Computed values

1. ε-W2C, (11-21) surface: the study of adsorption in HSE06+D4 (starting from r2SCAN's structures) H* adsorption energy ΔE_ads (hybrid DFT, HSE06+D4) -1.20 eV, Cl* adsorption energy ΔE_ads (hybrid DFT, HSE06+D4) -2.42 eV, hydrogen adsorption energy minus chlorine adsorption energy using HSE06 with the D4 dispersion correction 1.22 eV
2. HfMnHg2 (space group P4/nmm): r²SCAN formation energy -0.02 eV/atom
3. rhombohedral Mg3TeO6 (space group #148): HSE06 calculated bandgap 5.18 eV
4. cubic MgCuAs (space group #216): r²SCAN formation energy -0.40 eV/atom
5. ZnIn2GeN4 (space group Pc): r²SCAN cell volume per atom 13.3 Å³ per atom
6. triclinic Sr3Ca3CuNi4O15 (space group #1): HSE06 calculated minimum direct band gap 2.31 eV
7. hexagonal Ta6WN7 (space group #174), (12-30) surface: r²SCAN specific surface energy 2.56 J/m²
8. CaAg3Nb11O30 (space group R3): r²SCAN cell volume per atom 12.4 Å³ per atom
9. tetragonal ZnCN2 (space group #122): r2SCAN+rVV10 bulk elastic modulus 81 GPa
10. CaGe4O9 (space group C2): PBEsol ΔSCF, scaled to measurement estimated lowest 4f→5d absorption energy of Ce³⁺ 3.57 eV
11. tetragonal Co5Pt4Ge (space group #83): r²SCAN net magnetization 1.13 μB per atom
12. rhombohedral ordered CoSe0.5S1.5 (space group #148): r²SCAN calculated bandgap 0.00 eV
13. Na2NbO2(AsO4) (space group C2/c): r²SCAN formation energy -2.21 eV/atom
14. monoclinic Pd3Hg7 (space group #11), (001) surface, slab: large: r²SCAN r²SCAN adsorption energy of O 1.83 eV, ΔE_ads(OOH) at the r²SCAN level 3.78 eV, r2SCAN adsorption energy of O relative to that of OOH -1.95 eV
15. trigonal Be7H4Te5 (space group #143): r2SCAN+rVV10 calculated minimum direct band gap 3.59 eV
16. tetragonal NaHfIr4AlSi2 (space group #123): r²SCAN cell volume per atom 16.0 Å³ per atom
17. Cr4GaB4 (space group Immm): r²SCAN cell volume per atom 8.9 Å³ per atom
18. orthorhombic K2AgBi (space group #63): HSE06 with spin-orbit coupling calculated bandgap 1.12 eV
19. Sr2CuNi2V3O12 (space group C2/c): r2SCAN+U cell volume per atom 12.6 Å³ per atom
20. orthorhombic TiSnSeS2 (space group #62): HSE06 calculated bandgap 0.55 eV
21. A15 Nb3Sb, O(i): r²SCAN binding energy of a single interstitial O atom 2.29 eV, excess volume of the cell with one added O atom over the pristine cell 11.3 Å^3, ΔM_tot of the cell on adding one O atom 0.00 μB
22. orthorhombic Mg2OSe (space group #59), (001) surface: r²SCAN specific surface energy 0.47 J/m²
23. cubic BaHf2Al20 (space group #227): r²SCAN cell volume per atom 18.3 Å³ per atom
24. monoclinic Cu2HgSnSe2S2 (space group #5), (100) surface: RPBE E_ads(H) from RPBE 0.60 eV